First-principles data

With rVV10, we obtain for C3H7NO2 (P-1) (remark: doubtful: two programs disagree under rVV10) an electron band mass of 1.82 mₑ.
With LDA (VWN), we obtain for La2GeBr2 (P-3m1) (remark: doubtful: the gap is so narrow that the bands may be inverted) an electron band mass of 0.28 mₑ.
With LAK, we obtain for SnZnSSe (P3m1) (ε_biax = +3% in the (0001) plane) (remark: doubtful) an electron band mass of 0.18 mₑ.
With PBEsol+D3(BJ), we obtain for body-centered cubic Ar an electron band mass of 0.58 mₑ. When Ar (solid, Fm-3m) is measured, the electron mass is 0.45 m_e (from Wannier series of CH3I impurity, impurity exciton spectra).
Calculations on WZ InP (under +0.75% shear between [0001] and [1-100]) with optB86b-vdW yield an electron band mass of 0.05 mₑ. Measurements on InP (P63mc) find an electron mass of 0.078 m_e (nanostructure, along c, magneto-photoluminescence up to 29 T).
Calculations on Cs3CuGe4 (Pmmn) with DFT (PBEsol) yield an electron band mass of 0.77 mₑ.
Calculations on cubic Hf3N4 (-1.2% strain applied along the [111] axis) with GLLB-SC yield an electron band mass of 0.44 mₑ.
With DFT-LDA, we obtain for chalcopyrite CuAlSe2 (I-42d) (-1.5% biaxial strain in the (100) plane) an electron band mass of 0.12 mₑ.
Calculations on C10H8As3O6Ta (C2) with r2SCAN+D3(BJ) yield an electron band mass of 1.08 mₑ.
With r2SCAN meta-GGA, we obtain for Mg3S2Se (P-4m2) an electron band mass of 0.25 mₑ.
Calculations on ZnWN2 (P63/mmc) with HSE06 hybrid DFT yield an electron band mass of 0.44 mₑ.
Calculations on MgCN2 (R-3m) (ε_biax = -0.5% in the (11-20) plane) with SCAN+rVV10 (remark: doubtful) yield an electron band mass of 0.93 mₑ.